DFT results

Ga₄PAs₃ [Pmm2] by PET-MAD-S 1.6 (machine-learned potential) -> shear modulus (VRH average) 42.31 GPa, polycrystalline Young's modulus (Hill) 104.5 GPa, polycrystalline Poisson's ratio ν (Hill average) 0.235, Vickers hardness (empirical model) 6.389 GPa, polycrystalline P-wave velocity 4.940 km/s, speed of sound (shear waves, polycrystal) 2.906 km/s
GaAl₂F₉ [P4/mmm] by SevenNet-l3i5 (machine-learned potential) -> shear modulus (VRH average) 69.38 GPa, polycrystalline Young's modulus (Hill) 174.4 GPa, elastic constant C11 281.1 GPa, elastic constant C12 39.51 GPa, elastic constant C13 38.43 GPa, elastic constant C33 281.9 GPa
Fe₃Co₂Ni [P4/mmm] by EAM (force field) -> shear modulus (VRH average) 58.99 GPa, polycrystalline Young's modulus (Hill) 158.2 GPa, elastic constant C11 191.4 GPa, elastic constant C12 153.6 GPa, elastic constant C13 153.7 GPa, elastic constant C33 191.7 GPa
Sn₃N₄ [I4̄3d] by SevenNet-0+D3(BJ) (machine-learned potential) -> shear modulus (VRH average) 38.41 GPa, polycrystalline Young's modulus (Hill) 98.91 GPa, elastic constant C11 102.2 GPa, elastic constant C12 65.31 GPa, elastic constant C44 62.51 GPa; vs measured: Sn3N4 (γ, spinel, Fd-3m): shear modulus = 64 GPa (nanoindentation)
GaAlP₂ [P4̄m2], same cell size and shape as GaAlAs₂ by PBEsol -> shear modulus (VRH average) 44.65 GPa, polycrystalline Young's modulus (Hill) 102.9 GPa, elastic constant C11 114.8 GPa, elastic constant C12 6.55 GPa, elastic constant C13 26.78 GPa
KSn₂ [Fd3̄m] by SevenNet-0 (machine-learned potential) -> shear modulus (VRH average) 10.92 GPa, polycrystalline Young's modulus (Hill) 29.30 GPa, elastic constant C11 40.50 GPa, elastic constant C12 26.01 GPa, elastic constant C44 14.37 GPa, polycrystalline Poisson's ratio ν (Hill average) 0.342
TlInBi₂ [P4/mmm] by PET-OMAD-S (machine-learned potential) -> shear modulus (VRH average) 10.18 GPa, polycrystalline Young's modulus (Hill) 28.37 GPa, elastic constant C11 55.94 GPa, elastic constant C12 44.52 GPa, elastic constant C13 38.61 GPa, elastic constant C33 47.18 GPa
RuNbN [P3m1] by MACE-MPA-0 (machine-learned potential) (remark: doubtful: it relaxed to a cell whose proportions differ from the given one's by over 8%) -> shear modulus (VRH average) 38.72 GPa, polycrystalline Young's modulus (Hill) 109.5 GPa, elastic constant C11 234.2 GPa, elastic constant C12 189.9 GPa, elastic constant C13 183.9 GPa, elastic constant C33 355.2 GPa
Ga₄AlAs₃Sb₂ [Cm] by SevenNet-l3i5 (machine-learned potential) -> shear modulus (VRH average) 24.81 GPa, polycrystalline Young's modulus (Hill) 64.18 GPa
LaAl2Pb2 [P-3m1] by SevenNet-l3i5 (machine-learned potential) -> shear modulus (VRH average) 15.20 GPa, polycrystalline Young's modulus (Hill) 41.19 GPa, elastic constant C11 70.95 GPa, elastic constant C12 42.32 GPa, elastic constant C13 33.64 GPa, elastic constant C33 67.00 GPa
Sc₂Zr₂Al₃ [P6/mmm] by PET-MAD-S 1.6 (machine-learned potential) -> shear modulus (VRH average) 57.03 GPa, polycrystalline Young's modulus (Hill) 136.2 GPa, elastic constant C11 152.0 GPa, elastic constant C12 18.64 GPa, elastic constant C13 43.24 GPa, elastic constant C33 154.9 GPa
Ru5Ni3Ag2 [Cmmm] by PET-OMat-S (machine-learned potential) -> shear modulus (VRH average) 77.58 GPa, polycrystalline Young's modulus (Hill) 206.5 GPa, polycrystalline Poisson's ratio ν (Hill average) 0.331, polycrystalline P-wave velocity 5.300 km/s, speed of sound (shear waves, polycrystal) 2.665 km/s, Debye temperature (elastic) 372.4 K
In₃GaS₆ [R3] by MACE-MPA-0 (machine-learned potential) -> shear modulus (VRH average) 21.21 GPa, polycrystalline Young's modulus (Hill) 58.25 GPa, elastic constant C11 118.5 GPa, elastic constant C12 73.96 GPa, elastic constant C13 48.62 GPa, elastic constant C33 114.2 GPa
Zr₃CN₂ [C2/m] by PET-OMAD-S (machine-learned potential) -> shear modulus (VRH average) 143.6 GPa, polycrystalline Young's modulus (Hill) 357.0 GPa, polycrystalline Poisson's ratio ν (Hill average) 0.243, polycrystalline P-wave velocity 7.679 km/s, speed of sound (shear waves, polycrystal) 4.473 km/s, Debye temperature (elastic) 643.5 K
Ba₃Sr₃Mn₂N₆ [P6̄] by PET-OMat-S (machine-learned potential) -> shear modulus (VRH average) 20.41 GPa, polycrystalline Young's modulus (Hill) 51.19 GPa, elastic constant C11 48.77 GPa, elastic constant C12 10.09 GPa, elastic constant C13 38.51 GPa, elastic constant C33 101.9 GPa
Hg₂SeS [P4̄m2] by PBEsol+D3(BJ) -> shear modulus (VRH average) 12.47 GPa, polycrystalline Young's modulus (Hill) 35.02 GPa, elastic constant C11 84.58 GPa, elastic constant C12 41.58 GPa, elastic constant C13 56.17 GPa, elastic constant C33 69.95 GPa
CdGa2S4 [Fd-3m] by PET-OMat-S (machine-learned potential) -> shear modulus (VRH average) 25.57 GPa, polycrystalline Young's modulus (Hill) 68.39 GPa, elastic constant C11 81.72 GPa, elastic constant C12 64.40 GPa, elastic constant C44 50.73 GPa, polycrystalline Poisson's ratio ν (Hill average) 0.338
HgZnS₂ [P6₃mc] by PBEsol -> shear modulus (VRH average) 22.60 GPa, polycrystalline Young's modulus (Hill) 60.93 GPa, elastic constant C11 92.16 GPa, elastic constant C12 51.38 GPa, elastic constant C13 48.67 GPa
Hg2Zn3S3Se2 [R3m] by PET-MAD-S 1.6 (machine-learned potential) -> shear modulus (VRH average) 22.70 GPa, polycrystalline Young's modulus (Hill) 60.52 GPa
TaNbC₂ [Fd3̄m] by MACE-MPA-0 (machine-learned potential) -> shear modulus (VRH average) 198.7 GPa, polycrystalline Young's modulus (Hill) 503.6 GPa, highest Gamma-point phonon wavenumber of the calculated cell 676.9 cm-1, energy difference ΔE with respect to the P4/mmm ordered configuration -1.676 meV atom⁻¹
Sr₂BN₂Cl [R3̄m] by PET-OMAD-S (machine-learned potential) -> shear modulus (VRH average) 15.15 GPa, polycrystalline Young's modulus (Hill) 41.22 GPa, elastic constant C11 85.21 GPa, elastic constant C12 38.61 GPa, elastic constant C13 30.94 GPa, elastic constant C33 74.01 GPa
CaYPS [P4/mmm] by SevenNet-0 (machine-learned potential) -> shear modulus (VRH average) 38.59 GPa, polycrystalline Young's modulus (Hill) 98.39 GPa, elastic constant C11 125.8 GPa, elastic constant C12 64.59 GPa, elastic constant C13 36.57 GPa, elastic constant C33 130.4 GPa
rutile-type SiO₂, pressurized to 5 GPa by PBEsol -> shear modulus (VRH average) 218.0 GPa, polycrystalline Young's modulus (Hill) 532.5 GPa, elastic constant C11 452.6 GPa, elastic constant C12 236.0 GPa, elastic constant C13 197.9 GPa; vs measured: SiO2 (P42/mnm) at ambient pressure: shear modulus = 220 GPa (ultrasonic sound velocities), Young's modulus = 536.2 GPa (single crystal, Hill average of measured single-crystal constants); SiO2 (stishovite (rutile structure), P42/mnm) at ambient pressure: C11 = 453 GPa (298 K), C12 = 211 GPa (298 K), C13 = 203 GPa (298 K)
Sn₄S₇Se [R3m] by PET-MAD-S 1.6 (machine-learned potential) -> shear modulus (VRH average) 27.72 GPa, polycrystalline Young's modulus (Hill) 69.20 GPa, elastic constant C11 86.56 GPa, elastic constant C12 26.57 GPa, elastic constant C13 22.34 GPa, elastic constant C33 96.88 GPa